DFT results

Calculations on the (1 1 0) face of CoMoSi [F-43m] (3.9 Å thick film) with r²SCAN yield a net moment of 0.28 μB/atom.

With GGA-PBEsol, we obtain for a neutral Si vacancy in GeSiO4 [Cmmm] (24-atom cell) (remark: doubtful: the moment doesn't fit the electron count, so bands are partly filled on this k-mesh) a computed widest gap near the Fermi level of 3.039 eV and a computed gap between filled and empty levels of 0.000 eV.

With GGA-PBE, we obtain for the P_C defect (next to 6 Ti) in C4NbTi3 [R-3m] (1/16 substitution) a substitution energy of 0.88 eV.

With AM05, we obtain for the W_Mo defect in GeMoSi [I4mm] (doped with 11.1% tungsten) a density of states within about 0.4 eV of the Fermi level of 0.196 states/eV per atom.

Calculations on the As_Sn defect in Si3Sn [C2/m] (1/8 substitution) with r²SCAN (remark: doubtful: it includes the strain energy of another functional's geometry) yield a substitution energy of -0.51 eV.

Calculations on Al2N5Sc2Y [R3m] with rSCAN (remark: doubtful: it includes the strain energy of another functional's geometry) yield an energy of formation of -1.74 eV/atom.

With GGA-PBEsol, we obtain for the neutral Zn_Cd defect (site 1 of 3) in Cd3S4Se4Zn5 [P1] (supercell size: 32 atoms) a computed widest gap near the Fermi level of 1.103 eV and a computed gap between filled and empty levels of 1.103 eV.

Calculations on the (11-20) surface of VSiC2 [R3m] (4.6 Å film) with GGA-PBEsol yield a work function of 4.80 eV.

With GGA-PBE, we obtain for Ge substituting for Sb in TiSb2 [I4/mcm] (1 in 16) a density of states within about 0.4 eV of the Fermi level of 0.407 states/eV per atom.

Calculations on O8Si2TiZr [P1] with MACE-MPA-0 (machine-learned potential) yield a volume of 20.6 Å³/atom.

Calculations on the Al_Si defect in beta-N4Si3 (1/12 substitution) with r²SCAN yield a substitution energy of 1.42 eV.

With GGA-PBEsol, we obtain for the (1 1 0) face of thorite (O4SiTh) (5.0 Å thick film) an electron affinity of 2.99 eV.

Calculations on Hg4SSe4Te5Zn6 [Pm] with GGA-PBE yield a volume of 28.9 Å³/atom.

Calculations on LiNaO6Ta2 [R3] with MACE-MPA-0 (machine-learned potential) yield an elastic constant C44 of 65.38 GPa, a highest zone-centre vibration of the computed cell of 916.8 cm⁻¹, a Poisson's ratio (Hill average) of 0.222, a longitudinal speed of sound in a polycrystal of 5.347 km/s, a transverse speed of sound in a polycrystal of 3.197 km/s and an elastic Debye temperature of 463.8 K.

With GGA-PBE, we obtain for COTaW [P3m1] a volume of 12.9 Å³/atom.

Calculations on the (0 1 0) face of HfO4Sn [Cmmm] (13.6 Å thick film) with GGA-PBEsol yield an electron affinity of 5.58 eV.

Calculations on As2Ba2LiPt [Amm2] with vdW-DF2 yield a computed band gap of 0.00 eV.

With GGA-PBEsol, we obtain for the (1 0 0) face of GeRu2Si [P21] (14.3 Å thick film) a mean distance to the nearest neighbour of 2.422 Å, a distance between the film's outermost nuclei of 12.79 Å and a shortest distance between two atoms of 2.374 Å.

Calculations on SSeW [P-3m1] with HSE yield a computed widest gap near the Fermi level of 1.291 eV and a computed gap between filled and empty levels of 1.291 eV. Measurements on SSeW (P3m1) find an optical gap of 1.9 eV (film, 1 layer, 0 K, photoluminescence).

Calculations on Al3CoNi2 [P-3m1] with DFT-LDA yield a volume of 11.2 Å³/atom.

Calculations on the (0 0 1) face of NaCl-type InTe (15.7 Å thick film) with PET-OMAD-S (machine-learned potential) yield a surface energy of 0.22 J/m2.

Calculations on the (1 1 0) face of BiInIr [F-43m] (11.4 Å thick film) with r²SCAN (remark: doubtful: it includes the strain energy of another functional's geometry) yield a surface energy of 0.80 J/m2.

Calculations on Pt2S6Sn [P-31m] with r²SCAN+rVV10 yield a computed band gap of 1.46 eV.

With GGA-PBEsol, we obtain for GeSiSn2 [Pmm2] an energy of formation of 0.11 eV/atom.

Calculations on the (0 0 1) face of face-centered cubic Ti (18.3 Å thick film) with revPBE yield a work function of 3.86 eV. Experimentally, Ti (P63/mmc) has a work function of 4.1 eV (polycrystal, preferred literature value).

With GGA-PBE, we obtain for the (0 1 0) face of CN2TaW2 [Amm2] (4.4 Å thick film) a density of states within about 0.2 eV of the Fermi level of 0.940 states/eV per atom.

With GGA-PBEsol, we obtain for the (1 1 0) face of Heusler Co2SnTi (4.2 Å thick film) a computed band gap of 0.00 eV.

With GGA-PBEsol, we obtain for the (110) surface of zinc-blende AlAs [F-43m] (8.1 Å film) an ionization energy of 5.38 eV. In the lab, AlAs (F-43m) shows an ionisation energy of 6 eV.

With GFN1-xTB (tight binding), we obtain for the neutral Nb_S defect (next to 2 Mo and 1 W) in MoNbS8W2 [Pmm2] (supercell size: 24 atoms) a density of states within about 0.4 eV of the Fermi level of 0.589 states/eV per atom.

Calculations on CdZnCl4 [C2/m] with MACE-MPA-0+D3(BJ) (machine-learned potential) yield a lowest optical phonon at the zone centre (negative if imaginary) of 52.45 cm⁻¹.

With GGA-PBEsol, we obtain for the Li_Ni defect in Ni3O4Zn [R-3m] (1/12 substitution) a substitution energy of -2.73 eV.

With AM05, we obtain for the Al_Si defect in β-O7Si2Y2 [C2/m] (doped with 16.7% aluminum) a net spin moment of the cell of 0.994 μB and a largest spin moment on one atom of 0.310 μB.